Benchmark for Hf2CS MAX phase (P63/mmc)

### Lattice constant c
| source | value | notes |
|---|---|---|
| r²SCAN | 12 Å | calculated |
| PBEsol | 11.97 Å | calculated |
| experiment | 11.99 Å | MAX phase |
| experiment | 12.014 Å | powder, 303 K, X-ray diffraction |
| experiment | 12.017 Å | powder XRD |

### Lattice constant a
| source | value | notes |
|---|---|---|
| PBEsol | 3.351 Å | calculated |
| r²SCAN | 3.374 Å | calculated |
| experiment | 3.36 Å | MAX phase |
| experiment | 3.37 Å | powder, 303 K, X-ray diffraction |
| experiment | 3.369 Å | powder XRD |